Calculated properties

Ge31TcTe8Se24 (R3m), (10-11) surface by r²SCAN+rVV10 => surface formation energy 0.30 J m-2
InNi2Sb (P-6m2, no. 187), (11-22)-oriented surface, sites: 2 by RPA, on RPBE's structures => RPA adsorption energy of CO -1.19 eV
Ti29N30 (P4/m) by r2SCAN => G 198 GPa, Young's modulus E 484 GPa
Si9O17 (Immm) by r2SCAN => magnetization M 0.00 μ_B/atom
vanadyl arsenate (P21/c, no. 14) by r²SCAN+rVV10 => bulk modulus K 35 GPa
Os2La5Si2Sb2O3Br (P4mm, no. 99) by r²SCAN+rVV10 => magnetization M 0.00 μ_B/atom
pyrochlore lanthanum stannate by r2SCAN => calculated density 6.75 g/cc, formation energy with respect to competing phases -120 meV atom⁻¹, energy of cohesion 5.93 eV per atom
AlZnAsS (Pmn21, no. 31), Cu incorporated on the Zn sublattice (CuZn) by the study of a defect (r²SCAN, against HSE06's band edges, with one trapped carrier's self-interaction removed) => E_form (mid-gap Fermi level, growth conditions favoring the defect) 0.09 eV
InLiC2 (R-3m, no. 166) by r2SCAN => atomic volume 16.5 Å³ per atom
Ga2Co3Fe (P4/mmm, no. 123), (110)-oriented surface by RPBE => RPBE-calculated oxygen adsorption energy ΔE_O* -0.11 eV
Na2Ba4Ca3MgB6N12 (C2/m), (112) surface by r2SCAN (remark: perhaps lowered by a distortion) => surface formation energy 1.06 J m-2
Sc3NbO (Pm-3m) by r2SCAN => magnetization M 0.21 μ_B/atom
CoBe3Zn2 (R-3m) by r2SCAN => formation energy -0.09 eV per atom
IrSnO4 (Cmmm, no. 65) by r2SCAN => particle elongation (Gibbs–Wulff construction) 1.03, flatness of the Wulff construction 1.42, area fraction of the dominant facet family in the Wulff shape 30 %, Wulff-shape surface energy Σγ_hkl A_hkl/ΣA_hkl 1.63 J m-2, E_form (5 nm NP) -1.163 eV per atom, equilibrium morphology sphericity 0.92
ordered NaIn0.75Ga0.25GeSe4 (P-4, no. 81) by r²SCAN+rVV10 => atomic volume 27.3 Å³ per atom
germanium by r²SCAN+rVV10 => atomic volume 22.6 Å³ per atom; vs experimental value: volume = 22.63 Å³/atom (298 K, diffraction)
metavanadic acid (P21/c, no. 14), (20-1)-oriented surface by r²SCAN+U+rVV10 (remark: perhaps lowered by a distortion) => surface formation energy 0.66 J m-2
Cr2V (I4/mmm, no. 139), (001)-oriented surface by r2SCAN => surface formation energy 2.43 J m-2
TaGaCa2O6 (P21/c, no. 14), (001)-oriented surface, against: GaN by band alignment (HSE06, as a correction to r²SCAN) (remark: from the mean of two faces 2.0 eV apart; about 1.8 eV more on a face of like energy) => HSE06 hole injection barrier from GaN 0.28 eV
Ba3P2Te6 (R-3c), (0001) surface by r2SCAN => valence band maximum below the vacuum level 4.53 eV
VCr5Mg6O24 (P21/m, no. 11) by r²SCAN+U => formation energy -2.21 eV per atom
La2MgSiN4 (P21/m) by r²SCAN+rVV10 => G 45 GPa, Young's modulus E 122 GPa
OsMoB4 (P-6m2, no. 187), (10-10)-oriented surface by r2SCAN => surface formation energy 2.78 J m-2
MoTa3KSi8N16 (P-6m2, no. 187) by r2SCAN => G 55 GPa, Young's modulus E 138 GPa
W7TiAs2 (Pmma, no. 51) by r2SCAN => calculated density 15.31 g/cc, formation energy with respect to competing phases 106 meV atom⁻¹, energy of cohesion 6.74 eV per atom, density of states at the Fermi level 0.38 per eV per atom
calcite-type zinc(II) carbonate by r2SCAN => self-trapping energy for holes 0.37 eV, STH level depth 1.20 eV
La5Ge3 (P63/mcm, no. 193), compare: mixture by RPBE against the same mixture relaxed again => RPBE energy relative to the mixture of competing phases 24 meV atom⁻¹
Co4Sc3GaCr4O16 (P2) by r2SCAN => magnetization M 0.00 μ_B/atom
ordered MgSn0.5Ge0.5P2 (Pc, no. 7) by r²SCAN+rVV10 => atomic volume 23.4 Å³ per atom
TcK2O3F3 (P3m1, no. 156) by r²SCAN+rVV10 => formation energy -2.36 eV per atom
SnZn3Ni4 (Pmmn, no. 59) by r2SCAN => bulk modulus K 159 GPa
Gd2Cs3I9 (P63/mmc, no. 194) by r²SCAN+rVV10 => atomic volume 46.0 Å³ per atom